Computed values

Pb2ScNbO6 (R3) by r²SCAN -> calculated band gap 3.13 eV; vs lab value: Pb2ScNbO6 (alloy, Pm-3m): band gap = 3.2 eV (optical absorption edge)